DFT results

PBEsol gives NbW2Si6 (C222) a volume of 13.6 Å³ per atom.

Experiment gives GaAl3O6 (alloy, R-3c) a band gap of 7.88 eV (film, XPS energy-loss onset). AM05 gives GaAl3O6 (R3) (-3% uniaxial strain along [0001], other dimensions held) a calculated band gap of 4.63 eV.

PET-OMAD-S (machine-learned potential) gives Co₃GeNb₃Si₂Sn (Pm, no. 6) (uniaxially strained by -1% along [100]) a volume of 15.1 Å³ per atom.

WC predicts that PtNi₂ intermetallic (P2₁/m, no. 11) (ferromagnetically ordered) has a density of states within about 0.2 eV of the Fermi level of 1.593 states/eV per atom, a spin polarisation near the Fermi level of -70.29 % and a largest spin moment on one atom of 0.784 μB.

LDA gives a sheet of BiSbSeTe2 (remark: doubtful) an electron affinity of 4.41 eV.

PBE gives AuAgSn₃ intermetallic (C2, no. 5) (strained +3.6% in shear between [001] and [010]) a density of states within about 0.2 eV of the Fermi level of 0.372 states/eV per atom.

PBE+D3(BJ) gives Ga2InB3N6 (P3m1) a density of 4.688 g/cm³, a mean distance to the nearest neighbour of 1.771 Å, a lattice constant a of 2.813 Å, a lattice constant c of 19.16 Å and a mean distance from the In site to its 3 nearest neighbours of 2.109 Å.

rev-vdW-DF2 gives BePb₄SSe₄ (I4mm, no. 107) a lattice constant a of 4.268 Å, a lattice constant c of 29.40 Å, a density of 7.352 g/cm³ and a mean distance to the nearest neighbour of 2.633 Å.

RPBE gives MgPbSe2 (R3m) a mean electron effective mass of 0.57 electron masses.

r2SCAN predicts that the gallium aluminum nitride GaAl₆N₇ (R3m, no. 160) (at a pressure of 20 GPa) has a hole mass (harmonic mean over directions) of 0.741 m_e.

PBE predicts that β-NaS (uniaxially strained by +1% along [0001]) has an energy relative to the unstrained cell of 0.226 meV/atom and a uniaxial stress, positive in tension of 0.443 GPa.

PBEsol gives N₈Si₃Zr₃ (R3, no. 146) ((0001) biaxial strain, ε = -1.5%) a hole mass (harmonic mean over directions) of 1.456 m_e, an energy relative to the unstrained cell of 5.897 meV/atom and a mean in-plane stress, positive in tension of -5.379 GPa.

PBEsol gives a two-dimensional crystal of SeSnTe (in the unit cell of WTeSe) a mean distance to the nearest neighbour of 2.744 Å, a height between the outermost atoms of 6.799 Å and a mean distance from the Sn site to its 8 nearest neighbours of 3.162 Å.

WC gives Al₂PSb (R3m, no. 160) (uniaxially strained by -1% along [0001]) a calculated smallest direct gap of 0.323 eV.

PBE+U gives B₂Mn₃O₁₂Sr₃ (P6̄2m, no. 189) a formation energy of -2.52 eV per atom.

PBEsol predicts that the barium lead titanium oxide Ba₂PbTiO₆ (Fm3̄m, no. 225) has a lattice constant a of 8.236 Å, a density of 7.441 g/cm³ and a mean distance to the nearest neighbour of 2.170 Å.

PBE gives the zinc lanthanum yttrium oxide ZnLaYO₄ (I4mm, no. 107) a formation energy of -2.70 eV per atom.

HSE06@PBE gives the sodium lithium sulfide Na₃LiS₄ (P3̄m1, no. 164) ((0001) biaxial strain, ε = -1.2%) a calculated smallest direct gap of 2.353 eV.

PBEsol predicts that Nb2C (Pnma) has a longest distance from C to its first shell of neighbours of 2.218 Å.

Experiment gives unstrained NiSi (Pnma) a volume of 12.15 Å³/atom (diffraction). PET-OMAD-S (machine-learned potential) predicts that MnP-type NiSi (Pnma, no. 62) ((100) biaxial strain, ε = +1.2%) has a volume of 12.0 Å³ per atom.

When HoFeO3 (Pnma) is measured, the formation enthalpy is -1364 kJ/mol, or -2.828 eV/atom (298.15 K, solid-state electrochemical cells and DSC). PBE+U gives the holmium iron oxide HoFeO₃ (Pnma, no. 62) a formation energy of -2.90 eV per atom.

PBE gives O₄SiSn (Cmmm, no. 65) (uniaxially strained by +0.5% along [001]) a volume of 10.2 Å³ per atom.

RPBE predicts that BaCaTi2O6 (P4/mmm) (+3.6% shear strain between [110] and [001]) has a mean electron effective mass of 0.60 electron masses.

HSE06 gives the zinc magnesium nitride ZnMg₂N₂ (P3̄m1, no. 164) a calculated band gap of 1.67 eV.

PBE predicts that eta-CCo₃W₃ has a net magnetic moment of 0.46 μB per atom.

PBEsol predicts that a two-dimensional crystal of Sc₂SeTe₂ (remark: without LO-TO splitting) has a highest zone-center phonon frequency of 256 cm⁻¹.

SevenNet-0 (machine-learned potential) predicts that Ge₂HfN₈Si₃ (C2, no. 5) has a shear modulus (Hill average) of 76.58 GPa, a Young's modulus (Hill average) of 198.2 GPa, a Poisson's ratio (Hill average) of 0.294, a longitudinal speed of sound in a polycrystal of 6.889 km/s, a transverse speed of sound in a polycrystal of 3.723 km/s and an elastic Debye temperature of 553.5 K.

In the lab, YCd3 (Fm-3m) at ambient pressure shows a volume of 25.45 Å³/atom (diffraction). LDA predicts that YCd₃ intermetallic (Fm3̄m, no. 225) (at a pressure of 4 GPa) has a volume of 20.0 Å³ per atom.

Experiment gives unstrained O3SrTi (cubic perovskite, Pm-3m) a highest zone-centre phonon of 544 cm⁻¹ (single crystal, 300 K, infrared ellipsometry). vdW-DF gives cubic O₃SrTi (under uniaxial strain of +2% in the [001] direction, other dimensions fixed) (remark: without LO-TO splitting) a highest zone-center phonon frequency of 487 cm⁻¹.

r2SCAN gives Zr6CN3 (R3) (-4.5% biaxial strain in the (0001) plane, other dimensions held) a density of states within about 0.2 eV of the Fermi level of 0.575 states/eV per atom, an energy relative to the unstrained cell of 99.86 meV/atom and a mean in-plane stress, positive in tension of -26.30 GPa.

PET-OMAD-S (machine-learned potential) gives NbO₁₀Sb₂Ta (Pm, no. 6) ((100) biaxial strain, ε = +0.75%) a volume of 13.9 Å³ per atom.

PBE+D3(BJ) gives Li3N-type NNa₃ (strained +3.38% in shear between [0001] and [11̄00]) (remark: doubtful: the cell isn't fully relaxed) a density of states within about 0.2 eV of the Fermi level of 0.088 states/eV per atom, an energy relative to the unstrained cell of 1.211 meV/atom and a shear stress of 0.312 GPa.